In the lab, MoB (I41/amd) shows a volume of 10.23 Å³/atom (diffraction).
Q: What does r2SCAN, at 300 K with vibrations give for β-molybdenum monoboride?
A: The r2SCAN volume at room temperature including vibrational effects is 10.39 Å^3/atom.

Task: estimate the r2SCAN, at 300 K with vibrations result for Sr2Zn5Ga3 (P4mm).
Answer: r2SCAN volume at room temperature including vibrational effects 20.48 Å^3/atom

Q: What does r2SCAN, at 300 K with vibrations give for Zr2AlSi (Amm2)?
A: The r2SCAN volume at room temperature including vibrational effects is 18.94 Å^3/atom.

Task: estimate the r2SCAN, at 300 K with vibrations result for Ti4SiN3 (P6_3/mmc).
Answer: r2SCAN volume at room temperature including vibrational effects 11.01 Å^3/atom

Q: What does r2SCAN+rVV10, at 300 K with vibrations give for Rh2NbGa (I4/mmm)?
A: The r2SCAN volume at room temperature including vibrational effects is 14.71 Å^3/atom.

Q: What does r2SCAN, at 300 K with vibrations give for LaPt4B (P6/mmm)?
A: The r2SCAN volume at room temperature including vibrational effects is 16.90 Å^3/atom.

Q: What does r2SCAN, at 300 K with vibrations give for Zr3Se (P4_2/n)?
A: The r2SCAN volume at room temperature including vibrational effects is 20.80 Å^3/atom.

Task: estimate the r2SCAN, at 300 K with vibrations result for ZrNbN (P4/nmm).
Answer: r2SCAN volume at room temperature including vibrational effects 14.56 Å^3/atom

Experiment gives Na2Ca3Al2F14 (I213) a volume of 12.85 Å³/atom (diffraction).
Q: What does r2SCAN+rVV10, at 300 K with vibrations give for verneite (Na2Ca3Al2F14)?
A: The r2SCAN volume at room temperature including vibrational effects is 12.72 Å^3/atom.

Task: estimate the r2SCAN, at 300 K with vibrations result for LuTiTaO6 (Pna2_1).
Answer: r2SCAN volume at room temperature including vibrational effects 11.54 Å^3/atom

Q: What does r2SCAN, at 300 K with vibrations give for ordered ScTe0.5Se0.5 (R3m)?
A: The r2SCAN volume at room temperature including vibrational effects is 22.98 Å^3/atom.

In the lab, SnO2 (P42/mnm) shows a volume of 11.92 Å³/atom (diffraction).
Task: estimate the r2SCAN, at 300 K with vibrations result for α-PbO2-type SnO2 (Pbcn).
Answer: r2SCAN volume at room temperature including vibrational effects 11.96 Å^3/atom

Q: What does r2SCAN, at 300 K with vibrations give for NBT (R3)?
A: The r2SCAN volume at room temperature including vibrational effects is 11.88 Å^3/atom.

Task: estimate the r2SCAN, at 300 K with vibrations result for inverse perovskite Ti3InN.
Answer: r2SCAN volume at room temperature including vibrational effects 14.87 Å^3/atom

Q: What does r2SCAN, at 300 K with vibrations give for Cu2ScO4 (C2/c)?
A: The r2SCAN volume at room temperature including vibrational effects is 9.98 Å^3/atom.

Q: What does r2SCAN+rVV10, at 300 K with vibrations give for antiperovskite La3InO (Pm-3m)?
A: The r2SCAN volume at room temperature including vibrational effects is 26.21 Å^3/atom.

Task: estimate the r2SCAN+rVV10, at 300 K with vibrations result for La2NiGa10 (I4/mmm).
Answer: r2SCAN volume at room temperature including vibrational effects 18.93 Å^3/atom

Task: estimate the r2SCAN+rVV10, at 300 K with vibrations result for wurtzite-stannite Cu2CdSiSe4.
Answer: r2SCAN volume at room temperature including vibrational effects 22.31 Å^3/atom